Calculated properties

According to hybrid DFT (HSE06), CsAsO₃ (Pbcm) has a mean atomic volume of 23.7 A^3/atom.
At the DFT (r2SCAN) level, Fe₃ZnB₂ (C2/m) shows a mean atomic volume of 9.6 A^3/atom.
According to r2SCAN+D4, Si₂Te (Cmcm) has a mean atomic volume of 26.0 A^3/atom.
According to HSEsol, AgGaTe2 (I-42d) has a mean atomic volume of 29.7 A^3/atom. Measurements on AgGaTe2 (I-42d) find a volume of 29.51 Å³/atom (diffraction).
According to DFT (r2SCAN), Ag3SbO4 (P-3m1) has a mean atomic volume of 15.9 A^3/atom.
According to DFT (r2SCAN), CaCo12B6 (R-3m) (no spin) has a mean atomic volume of 9.6 A^3/atom.
According to DFT (r2SCAN), YNi2P2 (I4/mmm) has a mean atomic volume of 13.9 A^3/atom.
At the DFT (r2SCAN) level, RbCoH₃ (P6₃/mmc) shows a mean atomic volume of 13.7 A^3/atom.
According to DFT (r2SCAN), SrRu₂B₂ (Fddd) has a mean atomic volume of 15.2 A^3/atom.
According to DFT (r2SCAN), zinc telluride (F4̄3m) (non-spin-polarized) has a mean atomic volume of 28.6 A^3/atom. Experiment gives ZnTe (F-43m) a volume of 28.22 Å³/atom (diffraction).
At the DFT (r2SCAN) level, MgRuO₄ (Cmcm) shows a mean atomic volume of 12.9 A^3/atom.
At the DFT (r2SCAN) level, Ag2Ga2Te3S (C2) shows a mean atomic volume of 28.1 A^3/atom.
According to DFT (r2SCAN), MnRu₃ (P6₃/mmc) (non-spin-polarized) has a mean atomic volume of 12.8 A^3/atom.
At the DFT (r2SCAN) level, CaLaMgTaO₆ (Pc) shows a mean atomic volume of 12.3 A^3/atom.
According to r2SCAN+rVV10, Ba₃P₂Se₈ (P2₁/c) has a mean atomic volume of 29.2 A^3/atom.
At the r2SCAN+rVV10 level, BaLaF₅ (P2₁/m) shows a mean atomic volume of 15.6 A^3/atom.
According to DFT (r2SCAN), HfMnAl (Cmcm) has a mean atomic volume of 16.6 A^3/atom.
At the r2SCANh level, Li₄Fe₃GaO₈ (R3̄m) shows a mean atomic volume of 8.9 A^3/atom.
At the DFT (r2SCAN) level, Rb₄HgS₃ (Cc) shows a mean atomic volume of 36.0 A^3/atom.
According to DFT (r2SCAN), MgCdGe₂P₄ (I4̄) has a mean atomic volume of 22.2 A^3/atom.
According to DFT (r2SCAN), Sc₃S₂ (R3̄m) (non-spin-polarized) has a mean atomic volume of 19.6 A^3/atom.
According to DFT (r2SCAN), CaLuMn₄Si₄ (P4/mmm) has a mean atomic volume of 16.8 A^3/atom.
At the DFT (r2SCAN) level, Ti4CrC4 (I4/m) shows a mean atomic volume of 11.0 A^3/atom.
According to DFT (r2SCAN), Ag₆ZnAl (P6̄m2) has a mean atomic volume of 16.5 A^3/atom.